MgCd2Se3 (space group Cmc21, No. 36), +1% biaxial strain in the (001) plane; PET-OMAD-S (machine-learned potential) (remark: without LO-TO splitting); maximum zone-center phonon frequency (no LO-TO splitting): 268 cm-1
GaBNP (space group P3m1, No. 156), -3.6% biaxial strain in the (0001) plane, other dimensions held; PBEsol; mean nearest-neighbor separation: 1.739 angstrom; minimum first-shell distance around N: 1.561 angstrom; largest N–ligand distance in the first coordination shell: 1.561 angstrom
Ba2AuAlO4 (space group P4/mmm, No. 123); PBEsol; bulk modulus B: 108 GPa
CaO, +2% biaxial strain in the (110) plane; LDA; average volume per atom: 13.5 A^3/atom [measured: unstrained CaO (Fm-3m): volume 13.91 Å³/atom (diffraction)]